First-principles data

ScBiO3 (space group P21/c, No. 14) / SevenNet-0 (machine-learned potential) / atomic volume 14.4 Å3/atom; vs measured: ScBiO3 (C2): volume = 13.73 Å³/atom (diffraction)
ScSb3Se4Te2 (space group P1, No. 1), neutral Sb vacancy (V_Sb) (site 3 of 3), periodic cell with 30 atoms / DD-r²SCANH / theoretical largest energy gap near the Fermi level 0.982 eV / net spin magnetisation per cell 1 Bohr magnetons / largest local spin magnetic moment μ_spin 0.232 Bohr magnetons